First-principles data

Q: What does HSE give for a sheet of WSSe (+0.75% uniaxial strain along a shortest lattice vector)?
A: The calculated energy gap is 2.3 eV.

Q: What does r²SCAN give for SnSi4C5 (P3m1) (+2.25% shear strain between [1-100] and [11-20])?
A: The calculated energy gap is 1.0 eV.

Q: What does optB88-vdW give for TiCoCl6 (R3)?
A: The largest on-site spin moment is 2.397 Bohr magnetons.

Task: estimate the GGA-PBE result for 8H-zinc(II) sulfide (+2% [0001] uniaxial strain).
Answer: volume 20 A^3/atom
In experiments on unstrained ZnS (8-layer polytype, P63mc), the volume is 19.71 Å³/atom (diffraction).

Q: What does GGA-PBE give for Ta3MoVC5 (R3m)?
A: The lattice parameter along the a axis is 3.118 angstrom, the lattice constant c is 37.95 angstrom, the density is 11.69 g/cm^3, the average nearest-neighbour interatomic distance is 2.191 angstrom, the shortest Mo nearest-neighbour distance is 2.194 angstrom and the distance from molybdenum to the furthest atom in its first coordination sphere is 2.197 angstrom.

Q: What does WC give for praseodymium cuprate (I4/mmm)?
A: The near-Fermi-level density of states (DOS, window half-width ≈ 0.2 eV) is 2.755 states/eV per atom, the spin polarization P close to the Fermi level is 97.53 % and the largest on-site spin moment is 1.736 Bohr magnetons.
Measurements on Pr2CuO4 (I4/mmm) find an ordered moment of 0.45 μB (single crystal, for Cu, 20 K, single-crystal neutron diffraction).

Q: What does PBE+D3(BJ) give for GeSi5C6 (P31m) (biaxially strained by -0.5% in the (10-10) plane)?
A: The calculated Eg (direct) is 2.375 eV.

Q: What does rev-vdW-DF2 give for hcp elemental tantalum (P6_3/mmc)?
A: The volume is 18 A^3/atom.
In the lab, Ta (P-421m) shows a volume of 18.44 Å³/atom (295 K, diffraction).

Task: estimate the DFT-LDA result for bismuth trisulfide (Pnma) (-1% [010] uniaxial strain).
Answer: me* 0.43 m₀
As measured, Bi2S3 (Pnma) has an electron mass of 0.76 m_e (polycrystal, 3.4e+19 carriers per cm³, 295 K).

Task: estimate the GFN1-xTB (tight binding) result for Ga5P2As3 (R3m) (+2.25% uniaxial strain along [11-20], other dimensions held).
Answer: E_strained − E_unstrained 3.904 meV/atom and uniaxial stress (+ tensile, − compressive) 2.323 GPa

Task: estimate the PET-OMat-S (machine-learned potential) result for CaZnCd2F8 (Immm).
Answer: softest optical mode frequency at q = 0 (negative if unstable) -37.04 1/cm

Task: estimate the DFT-LDA result for B1 indium mononitride (remark: without LO-TO splitting).
Answer: ω_max(Γ) 276 1/cm
Measurements on InN (F-43m) find a highest zone-centre phonon of 457 cm⁻¹ (film, Raman scattering).

Task: estimate the GGA-PBE result for Ba3SrZr2O8 (Amm2) (remark: doubtful).
Answer: mh* (harmonic average over directions) 2.018 m₀

Q: What does GGA-PBEsol give for HfZrC2 (P4/mmm)?
A: The E_form is -1.0 eV per atom.

Q: What does r²SCAN give for Ta4WC5 (R-3m) (biaxially strained by -1.5% in the (0001) plane)?
A: The near-Fermi-level density of states (DOS, window half-width ≈ 0.2 eV) is 0.314 states/eV per atom, the E_strained − E_unstrained is 9.938 meV/atom and the mean in-plane stress (negative in compression) is -9.710 GPa.

Q: What does GGA-PBEsol give for MgHg5S3Se3 (Pm)?
A: The volume is 27 A^3/atom.

Task: estimate the DFT-LDA result for ZnTiCl6 (R-3) (remark: doubtful).
Answer: me* 1.52 m₀

Task: estimate the GGA-PBE result for a freestanding sheet of HfZrTiSe6.
Answer: electron affinity χ 5.2 eV

Q: What does PET-OMAD-S (machine-learned potential) give for CdZnTe2 (P3m1)?
A: The Voigt–Reuss–Hill shear modulus is 17.28 GPa, the aggregate Young's modulus Y (VRH) is 45.71 GPa, the single-crystal elastic constant C11 is 64.65 GPa, the single-crystal elastic constant C12 is 33.47 GPa, the single-crystal elastic constant C13 is 26.62 GPa and the single-crystal elastic constant C33 is 85.18 GPa.

Task: estimate the r²SCAN result for Li2SrTa2S7 (I4/mmm).
Answer: volume 20 A^3/atom

Task: estimate the Stillinger-Weber (force field) result for Cd2SeTe (P-4m2).
Answer: Voigt–Reuss–Hill shear modulus 24.34 GPa, aggregate Young's modulus Y (VRH) 62.35 GPa, single-crystal elastic constant C11 80.79 GPa, single-crystal elastic constant C12 25.83 GPa, single-crystal elastic constant C13 34.88 GPa and single-crystal elastic constant C33 73.92 GPa

Q: What does GGA-PBEsol give for Zr2Ta5C7 (C2/m)?
A: The near-Fermi-level density of states (DOS, window half-width ≈ 0.4 eV) is 0.295 states/eV per atom, the Voigt–Reuss–Hill shear modulus is 219.2 GPa and the aggregate Young's modulus Y (VRH) is 533.0 GPa.

Task: estimate the MACE-MPA-0 (machine-learned potential) result for a freestanding sheet of MoReS4 (remark: without LO-TO splitting).
Answer: ω_max(Γ) 439 1/cm

Task: estimate the GGA-PBE result for TiGeSi (F222) (-2% [001] uniaxial strain).
Answer: near-Fermi-level density of states (DOS, window half-width ≈ 0.2 eV) 0.348 states/eV per atom, E_strained − E_unstrained 6.676 meV/atom and uniaxial stress (+ tensile, − compressive) -6.955 GPa